DFT results

| formula | space group | case | expt. | method | remark | result |
|---|---|---|---|---|---|---|
| BiSbSe3 | R3m, #160 | - | - | LDA | - | bulk modulus B 51 GPa |
| wolframite-type NiWO4 | - | -0.75% equibiaxial strain in (001) | unstrained NiWO4 (wolframite, P2/c): band gap = 2.97 eV | PW91 | - | calculated band gap 0.5 eV |
| CuGaSSe | Cc, #9 | -2.4% equibiaxial strain in (100) | unstrained CuGaSSe (I-42d): band gap = 2.08 eV (experimental value quoted from Samanta) | B3LYP | - | calculated direct gap Eg,dir 1.898 eV |
| FeB-type YNi | - | 2.5 GPa | YNi (Pnma) at ambient pressure: volume = 20.34 Å³/atom (diffraction) | PET-OMAD-S (machine-learned potential) | - | atomic volume 19 Å³ per atom |
| WTiO4 | Pmn21 | - | - | vdW-DF-cx | - | N(E) within ~0.4 eV of EF 0.417 states/eV per atom |
| RhCo3Ni4Al8 | P4/mmm, #123 | uniaxial strain ε = +2.4% along [001] | - | LDA | - | a-axis lattice constant 2.803 Å; c lattice constant 23.32 Å; density 6.621 g/cm³; mean nearest-neighbor separation 2.450 Å; shortest Ni nearest-neighbour distance 2.457 Å; distance from Ni to its farthest first-shell neighbor 2.865 Å |
| PtCoNi2Ge2Si2 | Pm, #6 | -1.5% equibiaxial strain in (010) | - | PBE | - | atomic volume 14 Å³ per atom |
| SnSi4C5 | I-4 | - | - | PET-OMat-S (machine-learned potential) | - | elastic stiffness c44 197.9 GPa; Poisson's ratio from the Hill-averaged bulk and shear moduli 0.174; HV (empirical estimate) 23.38 GPa; longitudinal sound velocity vl (polycrystalline) 9.652 km s⁻¹; shear sound speed (polycrystalline) 6.061 km s⁻¹; elastic Debye temperature θD 881.0 K |
| TaNb3Si3Ge | Pm, #6 | - | - | PBEsol | doubtful: the cells may differ in a second way, such as a distortion that only some of them made, so their differences needn't come from the stated change | N(E) within ~0.2 eV of EF 0.458 states/eV per atom |
| ordered MoS0.75Se1.25 | Pm, #6 | - | - | HSE06@PBE | - | calculated band gap 1.2 eV |
| Ni4TiSiO8 | F-43m | +0.8% uniaxial strain along [001] | - | PBEsol | - | density 5.375 g/cm³; mean nearest-neighbor separation 1.824 Å; shortest O nearest-neighbour distance 1.674 Å; distance from O to its farthest first-shell neighbor 2.008 Å; average transverse strain -0.267 % |
| Ru2IrNi | P2/m, #10 | 10 GPa | - | PBEsol | - | a-axis lattice constant 4.472 Å; lattice parameter b 2.629 Å; c lattice constant 4.519 Å; density 14.98 g/cm³; mean nearest-neighbor separation 2.594 Å; shortest Ni nearest-neighbour distance 2.594 Å |
| Hf2ZrGeO8 | Cm | on the lattice of Hf2TiGeO8 | - | PBE0 | - | calculated band gap 6.5 eV |
| TaNbP2 | P3m1 | - | - | PBEsol | - | atomic volume 19 Å³ per atom |
| NaBiCl4 | - | sheet | - | LDA | - | calculated direct gap Eg,dir 2.916 eV |
| L12-ordered CuAu3 | - | - | - | RPBE | - | longitudinal sound velocity vl (polycrystalline) 3.137 km s⁻¹; shear sound speed (polycrystalline) 1.300 km s⁻¹; elastic Debye temperature θD 169.1 K |
| GaS | - | sheet | - | HSEsol | - | E_vac − E_VBM 6.9 eV |
| RbNaH2O2 | Pm, #6 | - | - | SevenNet-l3i5+D3(BJ) (machine-learned potential) | - | atomic volume 16 Å³ per atom |
| TaRe3S4Te4 | R3m, #160 | - | - | PET-MAD-S 1.6 (machine-learned potential) | - | polycrystalline shear modulus in the Voigt-Reuss-Hill approximation 28.45 GPa; Hill-averaged Young's modulus 74.69 GPa; elastic stiffness c11 120.5 GPa; elastic stiffness c12 56.34 GPa; elastic stiffness c13 37.54 GPa; elastic stiffness c33 100.5 GPa |
| β-FeB | - | - | ordered moment = 1.1 μB (for Fe, 4 K, magnetisation) | PBE | - | N(E) within ~0.2 eV of EF 0.796 states/eV per atom; spin polarisation in the vicinity of the Fermi level -73.00 %; largest single-site spin moment (m_max) 1.220 μ_B |
| SrPbTi2O6 | P4/mmm, #123 | +1% equibiaxial strain in (001) | - | LDA | - | CBM effective mass 0.59 m0 |
| ordered Ge2.5Sn0.5N4 | Pm, #6 | - | - | PBE | - | formation energy 0.1 eV per atom |
| WSeTe | P6_3mc, #186 | uniaxial strain ε = +2% along [11-20] | - | PBE+D3(BJ) | - | directionally averaged hole effective mass (harmonic mean) 0.893 m0; strain energy 4.222 meV atom⁻¹; uniaxial stress σ (positive in tension) 3.005 GPa |
| Li2HgBi | F-43m, #216 | - | - | r²SCAN | - | atomic volume 23 Å³ per atom |